{"formula": "(1 0 0)-oriented tetragonal Li2MgZrO4 surface", "sg": "I-4m2", "case": "t_film = 10.5 Å", "xc": "optB86b-vdW", "calculated VBM–CBM gap [eV]": 3.09}
{"formula": "Ti3SnSe8", "sg": "P-3m1", "case": "sheet, 1 layer", "xc": "LDA", "calculated VBM–CBM gap [eV]": 0.00}
{"formula": "triclinic In2PO5", "sg": "P-1", "xc": "r2SCAN", "calculated VBM–CBM gap [eV]": 2.74}
{"formula": "YInH6O6", "sg": "P-6", "xc": "PBE", "calculated VBM–CBM gap [eV]": 3.11}
{"formula": "(11-20)-oriented CuPt-ordered In0.5Ga0.5Sb surface", "sg": "R3m", "case": "t_film = 9.1 Å", "xc": "PBE+D3(BJ)", "calculated VBM–CBM gap [eV]": 0.64, "lab value": "bulk In0.5Ga0.5Sb (alloy, F-43m): band gap = 0.34 eV"}
{"formula": "rhombohedral BiSbTe3", "sg": "R3m", "case": "two-dimensional (2D) nanosheet, number of layers: 2", "xc": "HSE06", "calculated VBM–CBM gap [eV]": 0.70}
{"formula": "orthorhombic ordered Cd0.5Zn0.5Se0.25S0.75", "sg": "Fmm2", "xc": "PBE0@PBE", "calculated VBM–CBM gap [eV]": 2.78}
{"formula": "hexagonal MoSSe", "sg": "P63mc", "case": "two-dimensional (2D) nanosheet, number of layers: 2", "xc": "HSE06@PBE", "calculated VBM–CBM gap [eV]": 1.38, "lab value": "MoSSe (P3m1): optical gap = 1.68 eV (film, 1 layer, photoluminescence)"}
{"formula": "tetragonal ordered Sc0.5Al0.5N", "sg": "P4/mmm", "xc": "HSE06", "calculated VBM–CBM gap [eV]": 1.86}
{"formula": "vacancy-ordered double perovskite Cs2PtBr6", "sg": "Fm-3m", "xc": "HSE06@PBE", "calculated VBM–CBM gap [eV]": 2.38, "lab value": "optical gap = 1.88 eV (powder)"}
{"formula": "orthorhombic ordered W0.5Mo0.5Te2", "sg": "Pmma", "xc": "HSE06@PBE", "calculated VBM–CBM gap [eV]": 1.15}
{"formula": "monoclinic Ba4CdSnAs4", "sg": "Cm", "xc": "PBE0", "remark": "doubtful: the step to a band edge, which was taken from another method's bands, may not hold here", "calculated VBM–CBM gap [eV]": 0.95}